Task: estimate the PBEsol result for GaN6Sc5 [P4/mmm] (+2% biaxial strain parallel to (001), zero out-of-plane strain) (remark: doubtful: the gap is so narrow that the bands may be crossed or inverted).
Answer: calculated energy band gap 0.04 eV

Q: What does LAK give for Ni2PdPt [C2/m]?
A: The N(E) within ~0.2 eV of EF is 0.429 states/eV per atom, the average band velocity magnitude at EF is 5.943 10⁵ m/s, the spin polarization ratio near the Fermi energy is -32.23 % and the maximum local spin moment is 1.061 Bohr magnetons.

Task: estimate the GW (G0W0@PBEsol) result for NaO3P [R3m].
Answer: calculated min. direct gap 6.174 eV

Q: What does RPBE give for TaWMo2P4 [Pmm2] (+0.8% biaxial strain in the (001) plane)?
A: The calculated energy band gap is 0.00 eV.

Task: estimate the PET-OMat-S (machine-learned potential) result for Cd4HgTe5 [Imm2].
Answer: mean atomic volume 36.5 Å³ per atom

Task: estimate the PBEsol result for HfMo2N4Zr [Pmm2] ((001) in-plane biaxial strain of -1%).
Answer: mean atomic volume 10.5 Å³ per atom

Q: What does PBE give for MgNbSc2 [Pmm2] (pressurized to 8 GPa) (remark: doubtful: the average over energy may be far from the value at the Fermi level itself, and can even change the other way)?
A: The N(E) within ~0.2 eV of EF is 1.131 states/eV per atom.

Task: estimate the SevenNet-l3i5 (machine-learned potential) result for WC-type NbN [P-6m2] (+1.5% biaxial strain in the (11-20) plane, other dimensions held).
Answer: minimum optical phonon frequency ω_min at the Γ point (imaginary modes negative) 419.9 cm-1

Task: estimate the HSE06@PBE result for NbO5Ta [P2/m] (under +2.25% shear between [010] and [100]).
Answer: calculated min. direct gap 4.170 eV

Task: estimate the r2SCAN result for O4ScTa [P-4m2] (remark: doubtful).
Answer: CBM effective mass 0.72 mₑ

Task: estimate the revPBE result for a freestanding sheet of ordered In0.5Ga0.5S.
Answer: calculated energy band gap 1.78 eV

Q: What does MACE-MPA-0 (machine-learned potential) give for C2N3Nb3Ta2 [Amm2]?
A: The bulk modulus B0 is 332 GPa.

Task: estimate the PBEsol result for W3Mo [P2/m] (+0.75% uniaxial strain along [100]).
Answer: mean atomic volume 15.7 Å³ per atom

Q: What does LDA give for HfSi4TiV2 [Pm]?
A: The N(E) within ~0.2 eV of EF is 0.671 states/eV per atom.

Task: estimate the HSE06@PBE result for ordered In0.5Ga0.5P [P3m1] ((0001) in-plane biaxial strain of +1.5%).
Answer: calculated min. direct gap 1.195 eV
When unstrained In0.5Ga0.5P (alloy, F-43m) is measured, the band gap is 1.9 eV (298 K, direct, random alloy (disordered Ga/In)).

Task: estimate the PBE result for rutile HfO2 [P42/mnm].
Answer: ΔE vs. fluorite phase -66.09 meV per atom

Q: What does B3LYP give for MoSSe [P-6m2] (at 3 GPa)?
A: The calculated min. direct gap is 1.857 eV.

Task: estimate the LDA result for AlB5N6 [Cm] ((100) in-plane biaxial strain of -2.4%).
Answer: a 13.94 Å, unit-cell edge length b 2.552 Å, c lattice constant 4.198 Å, crystal density 3.670 g cm⁻³, average nearest-neighbour interatomic distance 1.548 Å and distance from nitrogen to the closest atom in its first coordination shell 1.479 Å

Task: estimate the rigid-ion Morse (force field) result for SnGeO4 [Cmmm] (+2.25% shear strain between [100] and [001]) (remark: without LO-TO splitting).
Answer: highest phonon wavenumber at q = 0 (without LO–TO splitting) 919 cm-1

Q: What does LAK give for LiNaO8Zr4 [F-43m]?
A: The N(E) within ~0.4 eV of EF is 0.262 states/eV per atom.

Q: What does PBEsol give for Ca2SrTi3O9 [Amm2] (-4.5% uniaxial strain along [100])?
A: The mh* (harmonic average over directions) is 1.290 mₑ, the strain energy per atom is 19.24 meV per atom and the σ (uniaxial, tension positive) is -11.02 GPa.

Task: estimate the PBE result for ordered Zn0.5Hg0.5Te [P4/mmm].
Answer: N(E) within ~0.2 eV of EF 0.459 states/eV per atom and average band velocity magnitude at EF 7.477 10⁵ m/s

Q: What does HSEsol give for O6PbSrTi2 [Pmm2]?
A: The calculated energy band gap is 3.72 eV.
Measurements on Pb0.5Sr0.5TiO3 (alloy) find an optical gap of 3.55 eV (film).

Task: estimate the PBE result for HfZrNiAl [F-43m].
Answer: calculated energy band gap 0.00 eV

Task: estimate the HSE06@PBE result for a freestanding sheet of AsN2Sb (+1.5% in-plane biaxial strain).
Answer: calculated energy band gap 2.65 eV

Q: What does PBE0@PBE give for thortveitite-type As2Mg2O7 [C2/m]?
A: The calculated min. direct gap is 5.630 eV.

Task: estimate the mBJ result for BaHf2O6Sr [Amm2] ((001) in-plane biaxial strain of +1%).
Answer: calculated energy band gap 5.09 eV

Q: What does PBEsol give for BInNSb [P3m1] ((0001) in-plane biaxial strain of -1.2%)?
A: The N(E) within ~0.2 eV of EF is 0.134 states/eV per atom, the strain energy per atom is 3.733 meV per atom and the direction-averaged in-plane stress σip (positive for tension) is -2.887 GPa.

Q: What does BLYP give for PbPtAs2 [R3m] (at 4 GPa)?
A: The N(E) within ~0.2 eV of EF is 0.486 states/eV per atom and the average band velocity magnitude at EF is 5.456 10⁵ m/s.

Task: estimate the SevenNet-l3i5 (machine-learned potential) result for CsCl-type RhY (pressurized to 8 GPa).
Answer: mean atomic volume 19.1 Å³ per atom
In the lab, RhY (Pm-3m) at ambient pressure shows a volume of 19.77 Å³/atom (diffraction).

Q: What does LDA give for ThTi2O6 [C2/m] (+3% uniaxial strain along [001]) (remark: doubtful)?
A: The CBM effective mass is 1.70 mₑ.

Task: estimate the PET-OMat-S (machine-learned potential) result for BrNNi2 [P3m1].
Answer: minimum optical phonon frequency ω_min at the Γ point (imaginary modes negative) -55.25 cm-1